DFT results

r²SCAN gives tetragonal CaMoSe4 (I41/a, #88) a volume per atom of 27.9 Å³ per atom. HSE06 predicts that Pb2Lu2O5 (P4/mmm) has a volume per atom of 16.4 Å³ per atom. HSE06 gives Al$_{7}$PSb$_{6}$ (No. 119) (+0.5% uniaxial strain along [100]) a volume per atom of 28.0 Å³ per atom. MEAM (force field) predicts that Ni$_{5}$Mn$_{3}$ (No. 65) (+1% uniaxial strain along [010]) (remark: doubtful: it relaxed to a cell whose proportions differ from the given one's by over 8%) has a volume per atom of 11.5 Å³ per atom. As measured, unstrained Gd2O2S (P-3m1) has a volume of 17.15 Å³/atom (293 K, diffraction). GGA-PBEsol gives Gadox (Gd$_{2}$O$_{2}$S) (+2.25% biaxial strain in the (11-20) plane) a volume per atom of 17.1 Å³ per atom. HSE06 gives HgTa2O6 (P42/mnm) (-3% biaxial strain in the (001) plane) a volume per atom of 12.4 Å³ per atom. r²SCAN predicts that InScY$_{2}$N$_{4}$ (No. 119) has a volume per atom of 13.4 Å³ per atom. r²SCAN gives HgSn$_{4}$SeTe$_{4}$ (No. 107) a volume per atom of 30.6 Å³ per atom. HSE06 predicts that Ca2LaAuSe4 (Cmmm) has a volume per atom of 26.5 Å³ per atom. rVV10 predicts that Pt$_{3}$NbS$_{3}$Se$_{5}$ (No. 156) has a volume per atom of 21.4 Å³ per atom. r²SCAN gives Ta$_{2}$Sc$_{4}$O$_{11}$ (No. 2) a volume per atom of 11.2 Å³ per atom. r²SCAN gives Ta$_{2}$PdO$_{6}$ (No. 136) a volume per atom of 12.0 Å³ per atom. r²SCAN+rVV10 gives Cu$_{3}$HfZr$_{2}$ (No. 123) a volume per atom of 16.9 Å³ per atom. In the lab, C15H10O2 (P-1) at ambient pressure shows a volume of 9.78 Å³/atom (296 K, diffraction). r²SCAN+D3(BJ) predicts that C$_{15}$H$_{10}$O$_{2}$ (No. 2) (at 4.5 GPa) has a volume per atom of 7.7 Å³ per atom. GGA-PBEsol predicts that CoCuGe (No. 189) has a volume per atom of 12.2 Å³ per atom. MACE-MPA-0 (machine-learned potential) gives Ga$_{5}$In$_{2}$P$_{7}$ (No. 160) a volume per atom of 22.5 Å³ per atom.